Calculated properties

r2SCAN meta-GGA run on ThCo2P2 in P4/nmm finished: volume = 15 Å³ per atom
r2SCAN meta-GGA run on orthorhombic TiSn2O6 in Pbcn, (311) surface plane finished: ionization potential = 7.1 eV
G0W0 with spin-orbit coupling run on rhombohedral ScInO3 in R3c finished: theoretical band gap = 4.8 eV
r2SCAN meta-GGA run on tetragonal Ti4Ni15Sb in P4/m finished: formation energy = -0.4 eV per atom
r2SCAN meta-GGA run on V2O5 in P4/n finished: shear modulus = 30 GPa, Young's modulus = 69 GPa
r2SCAN meta-GGA run on V2Ge2N in P63/mmc finished: density = 6.64 g/cm³, energy above competing phases = 132 meV/atom, cohesive energy = 4.93 eV/atom, states at Fermi level = 0.52 per eV per atom
r2SCAN meta-GGA run on cubic SrZn12 in Fm-3c, (331) surface plane finished: work function = 3.9 eV
r2SCAN meta-GGA run on monoclinic PdCu3Zn2 in C2, (100) surface plane finished: surface energy = 1.2 J/m²
r2SCAN+rVV10 run on rhombohedral Ti15S28 in R32, (0001) surface plane finished: surface energy = 0.1 J/m²
r2SCAN meta-GGA run on YIr3B in Pm-3m finished: density = 15.17 g/cm³, cohesive energy = 7.03 eV/atom, states at Fermi level = 0.47 per eV per atom
r2SCAN meta-GGA run on monoclinic In3Ti8O17 in C2/m finished: formation energy = -2.9 eV per atom
r2SCAN meta-GGA run on orthorhombic Ta in Cmmm finished: formation energy = 0.0 eV per atom
GW (G0W0 from r2SCAN) run on trigonal B13C3N12 in P-3m1, start: r²SCAN finished: theoretical band gap = 2.1 eV
the study of doping limits (r2SCAN, against HSE06's band edges) run on rhombohedral Rb2ScInSe4 in R-3m finished: p-type doping limit above the valence-band top = 0.24 eV, n-type doping limit below the conduction-band bottom = 0.66 eV, higher doping limit = 0.66 eV
r2SCAN meta-GGA run on tetragonal Ta16CuS4 in P-42m finished: volume = 17 Å³ per atom
r2SCAN meta-GGA run on AlB2-type ScB2 in P6/mmm, (10-11) surface plane finished: surface energy = 2.5 J/m²
r2SCAN meta-GGA run on trigonal Ag2InAlO4 in P-3m1, (11-20) surface plane finished: surface energy = 0.8 J/m²
HSEsol run on Ag2MoO4 in Fd-3m finished: theoretical band gap = 3.5 eV [measured: optical gap 3.38 eV (the highest of five samples, the lowest being 3.30 eV, at an unstated temperature, by diffuse reflectance, on a powder)]
r2SCAN meta-GGA run on hexagonal Ti4Au5C3 in P6_3/mmc finished: net magnetic moment = 0.0 μB per atom
r2SCAN meta-GGA run on Sc2Al2S2F7 in I4/mmm finished: formation energy = -3.4 eV per atom
HSE06 hybrid DFT run on CaFe2O4-type CaGa2O4 finished: theoretical band gap = 5.1 eV
HSE06 hybrid DFT run on ScAlO3 perovskite in Pnma finished: theoretical band gap = 6.6 eV
r2SCAN meta-GGA run on cubic PtZn3 in Pm-3m, (221) surface plane finished: work function = 4.5 eV
r2SCAN+U (on a learned potential's structures, which DFT didn't relax again where its forces were small, with any size correction from that potential's own relaxations) run on cubic Na2MoO4 in Fd-3m, ion: H, by: interstitial, directions: 3 finished: migration barrier for interstitial H in all three directions = 0.2 eV